DFT results

crystal; space group; system; experiment; theory; remark; result
SnGe; P63mc; -; -; PBEsol; -; atomic volume 28.4 Å3/atom
ZnGeN2; R3m; +2% uniaxial strain along [0001]; unstrained ZnGeN2 (Pna21): highest zone-centre phonon 785.9 cm⁻¹ (single crystal, polarized micro-Raman); PBE+D3; without LO-TO splitting; top zone-centre optical mode 720 cm-1
ordered W₀.₅Mo₀.₅N; Imm2; +2% uniaxial strain along [100]; -; r2SCAN; -; atomic volume 10.3 Å3/atom
ordered Hf₀.₅Zr₀.₅Cl₃; P312; at 1.5 GPa; -; LDA; -; atomic volume 20.7 Å3/atom